Simulation summary

Calculations on InSc2N3 (Pmmm) with LDA yield a cell volume per atom of 11 Å³ per atom.
Calculations on La2Pd2O5 (P42/m) with SevenNet-0 (machine-learned potential) yield a cell volume per atom of 14 Å³ per atom. Experimentally, it has a volume of 14.05 Å³/atom (diffraction).
Calculations on CClN (Pmmn) with r²SCAN+D3(BJ) yield a cell volume per atom of 20 Å³ per atom. Experimentally, it has a volume of 21.63 Å³/atom (diffraction).
Calculations on zinc aluminate spinel (Fd-3m) with LDA yield a cell volume per atom of 9 Å³ per atom. In the lab, ZnAl2O4 (Fd-3m) shows a volume of 9.44 Å³/atom (diffraction).
Calculations on Cu2CdHfSe2Te2 (Fmm2) with r²SCAN+D3(BJ) yield a cell volume per atom of 27 Å³ per atom.
With LAK, we obtain for Ga2InScN4 (P3m1) a cell volume per atom of 14 Å³ per atom.
Calculations on Mo3Ti3Ge2Si (P-62m) with HSE06 yield a cell volume per atom of 15 Å³ per atom.
Calculations on Ru3W5 (Pm) with MACE-MPA-0 (machine-learned potential) yield a cell volume per atom of 15 Å³ per atom.
With MACE-MPA-0 (machine-learned potential), we obtain for CoRu3 (C2/m) a cell volume per atom of 13 Å³ per atom.
With TM, we obtain for Mg2CdZnSe4 (P-4m2) a cell volume per atom of 26 Å³ per atom.
With PBEsol, we obtain for PtAu3 (C2/m) (+1.2% biaxial strain in the (001) plane) a cell volume per atom of 17 Å³ per atom.
With SCAN+rVV10, we obtain for AgCoMg2 (P4/mmm) (remark: doubtful: a missing or small moment may come from starting with too little spin, or none) a cell volume per atom of 15 Å³ per atom.
With PET-OMat-S (machine-learned potential), we obtain for IrCoTi2La (Cmcm) a cell volume per atom of 19 Å³ per atom.
Calculations on Mg3ZnSe4 (P-43m) with r2SCAN yield a cell volume per atom of 25 Å³ per atom.
With r2SCAN, we obtain for Cu2S (Pn-3m) a cell volume per atom of 20 Å³ per atom. In experiments on Cu2S (P43212), the volume is 15.02 Å³/atom (diffraction).
Calculations on Pt3Ti5 (Cmmm) with PBEsol yield a cell volume per atom of 15 Å³ per atom.